Formula, Space group, System, Theory, Remark, Atomic volume [Å³ per atom], expt.
InAgSe₂O₈, C2/m, -, HSE06 hybrid DFT, -, 15.6, -
Cs2MoF5, P4/mmm, -, r2SCAN+D3(BJ)-ATM, not the ground state, 22.6, -
TaNi5, Cmmm, -, r2SCAN meta-GGA, -, 11.5, -
Al₂Ta, P4/mmm, -, AM05, -, 20.8, -
Sc₆Si₂TeSe₃, C2, -, r2SCAN meta-GGA, -, 21.4, -
MoTa₅, Cmmm, -, rev-vdW-DF2, -, 17.5, -
Al₃RuFe₂, P4/mmm, -, GGA-PBEsol, -, 12.1, -
K₂RbCsI₄, P2/m, at a pressure of 1 GPa, SevenNet-0 (machine-learned potential), -, 47.1, -
Pb₂Sb₂O₄BrCl, Amm2, -1.6% axial strain in the [001] direction, r2SCAN meta-GGA, -, 19.4, -
fluorite-type cobalt disilicide, Fm3̄m, -1% axial strain in the [111] direction, GFN1-xTB (tight binding), -, 13.6, unstrained CoSi2 (Fm-3m): volume 12.87 Å³/atom (diffraction)
Cu₄Ni, I4/m, -, DFT-LDA, -, 10.6, -
Zn₅Mg₂STe₆, R3m, -, GGA-PBEsol, -, 28.0, -
Li2NaInCl6, R3, -, MS0, -, 21.9, -
CdPbNa₂Cl₆, R3, +1% axial strain in the [11̄00] direction, r2SCAN meta-GGA, -, 26.7, -
Rh₆Lu₂YCa₃, Cmmm, -, GGA-PBEsol, -, 18.8, -
B₂Cl₃I₃, P6̄, at a pressure of 1 GPa, r2SCAN+D3(BJ), -, 31.2, -
AgPdSc₂, P4/mmm, -, rMS-RPBEl, -, 19.3, -
In₂P₃N₅, I4̄m2, at a pressure of 2 GPa, PET-OMat-S (machine-learned potential), -, 12.9, -
Ba4Ca4Ga3Sn, P1, -, GGA-PBEsol, -, 34.7, -
Fr₂AsOCl₄F, I4mm, -0.8% axial strain in the [001] direction, GGA-PBEsol, doubtful: the cell isn't fully relaxed, 28.4, -
Ca₂SrSSe₂, Immm, "biaxial ε∥ = -2.4%, (001) plane", PET-MAD-S 1.6 (machine-learned potential), -, 25.8, -
Cd3Hg2Se5, I-4m2, +1% uniaxial strain along [100], r2SCAN meta-GGA, -, 29.2, -
trigonal barium disilicide, -, at a pressure of 2 GPa, MS2, -, 24.4, BaSi2 (P-3m1) at ambient pressure: volume 25.20 Å³/atom (diffraction)
silver aluminum sulfide, P3m1, "biaxial ε∥ = -0.5%, (101̄0) plane", SCAN+rVV10, -, 17.9, unstrained AgAlS2 (P3m1): volume 18.14 Å³/atom (diffraction)